First-principles data

formula & symmetry & case & theory & result & observed \\
\hline
ordered K$_{0.5}$Na$_{0.5}$B$_5$C & I4mm, No. 107 & - & GW (G0W0 from r²SCAN) & computed band gap 2.24 eV & - \\
beta-SrBr$_2$ & Fm$\bar{3}$m, No. 225 & - & r²SCAN, of the electrons alone & birefringence 0.000; refractive index 1.770 & - \\
ordered Cd$_{0.8}$Zn$_{0.2}$Te & I$\bar{4}$, No. 82 & temperature: 300, bands: hse06, carriers: electrons, doping: 19 & perturbation theory (r²SCAN) & electronic permittivity, as AMSET was given it 7.6 & - \\
Y3Ge3Br2 & C2/m & - & r²SCAN+rVV10, from the Fermi surface & mean plasma frequency 2.01 eV & - \\
AgGaSiSe4 & I-4 & - & DFT (r2SCAN) & energy above competing phases 2 meV/atom & - \\
NbCu$_2$KS$_4$ & Ama2, No. 40 & - & DFT (r2SCAN) & density 3.41 g/cm³; energy above competing phases -8 meV/atom; cohesive energy 4.36 eV/atom & - \\
α-NaN$_3$ & - & - & r²SCAN, of the electrons alone, at long wavelengths & refractive index 1.528; birefringence 0.417 & NaN3 (R-3m): refractive index = 1.52 (along c), size of the birefringence = 0.36 (at 589 nm) \\
SnCuRhMg & F$\bar{4}$3m, No. 216 & - & r²SCAN+rVV10 & volume 15.5 Å³/atom & - \\
KClO$_3$ & Pnma, No. 62 & - & the Bethe-Salpeter equation (on r²SCAN's bands) & total oscillator strength of the first bright exciton 0.74 per nm³; height of the lowest singlet exciton above the lowest triplet 1056.1 meV; best-polarised oscillator strength of the first bright exciton 2.2 per nm³; binding energy of the lowest singlet exciton by the Bethe-Salpeter equation 3.340 eV; height of the first bright exciton above the lowest singlet 497 meV; separation of the lowest singlet from the first that isn't dark 0.000 meV & - \\
Mo$_2$ZrScC$_4$ & P$\bar{3}$m1, No. 164 & - & anisotropic Eliashberg theory in r²SCAN & superconducting temperature by anisotropic Eliashberg theory in r2SCAN 15.5 K & - \\
NiLiO$_2$ & C2/m, No. 12 & - & harmonic phonons (r²SCAN+U, with PBEsol+U's Born charges) & lowest optical phonon at Γ (negative if imaginary) by r2SCAN+U 235 cm⁻¹; highest phonon at Γ without the LO shift by r2SCAN+U 614 cm⁻¹; lowest phonon among the waves that double the cell (negative if imaginary) by r2SCAN+U 81 cm⁻¹; most imaginary phonon (negative, or 0 if there is none) by r2SCAN+U 0 cm⁻¹; top of the phonon spectrum by r2SCAN+U 670 cm⁻¹; mean phonon frequency by r2SCAN+U 383 cm⁻¹ & NiLiO2 (R-3m): highest zone-centre phonon = 545 cm⁻¹ (powder, Raman scattering) \\
BeLi$_2$SbH & R3m, No. 160 & - & hybrid DFT (HSE06) & energy of formation -0.30 eV/atom & - \\
NbCuO$_2$ & P$\bar{6}$m2, No. 187 & - & r²SCAN+rVV10 & volume 11.6 Å³/atom & - \\
OsMgCaH$_6$ & F$\bar{4}$3m, No. 216 & - & DFT (r2SCAN) & hydrostatic piezoelectric coefficient 0.0 pC/N; largest piezoelectric shear coefficient 28.1 pC/N; largest coupling of a shear thickness vibration 18.0 % & - \\
HgCaBr$_4$ & C2/m, No. 12 & - & r²SCAN+rVV10 & mean electron mass 0.38 m_e & - \\
Na3PS4 & I-43m & - & DFT (r2SCAN) & largest coupling of a longitudinal thickness vibration 32.3 %; largest longitudinal piezoelectric stress coefficient 1.16 C/m²; hydrostatic piezoelectric coefficient 0.0 pC/N; largest coupling of a shear thickness vibration 89.5 % & - \\
LaHI$_2$ & R3m, No. 160 & - & r²SCAN+rVV10 & mean electron mass 1.99 m_e & - \\
Mg2VN3 & Cc & - & DFT (r2SCAN) & energy of formation -1.12 eV/atom & - \\
Ca3MgSi2 & P21/m & - & r²SCAN+rVV10 & energy of formation -0.52 eV/atom & - \\
Ga$_2$La & P6/mmm, No. 191 & - & r²SCAN+rVV10 & volume 23.6 Å³/atom & volume = 23.71 Å³/atom (diffraction) \\
SnCdSrSe$_4$ & Ama2, No. 40 & - & r²SCAN+rVV10 & computed band gap 2.05 eV & SnCdSrSe4 (orthorhombic): band gap = 1.54 eV \\
Bi$_2$Sb$_2$Se$_3$ & R$\bar{3}$m, No. 166 & temperature: 300, doping: 20 & a constant relaxation time in r²SCAN with spin-orbit coupling & Seebeck coefficient with 10²⁰ electrons per cm³ at 300 K from the bands alone -132 μV/K; Seebeck coefficient with 10²⁰ holes per cm³ at 300 K from the bands alone 105 μV/K & - \\
TaBiSr$_2$O$_6$ & P2$_1$, No. 4 & - & DFT (r2SCAN) & mean electron mass 1.39 m_e & - \\
LiC$_2$O$_2$ & I$\bar{4}$, No. 82 & - & DFT (r2SCAN) & energy of formation -1.06 eV/atom & - \\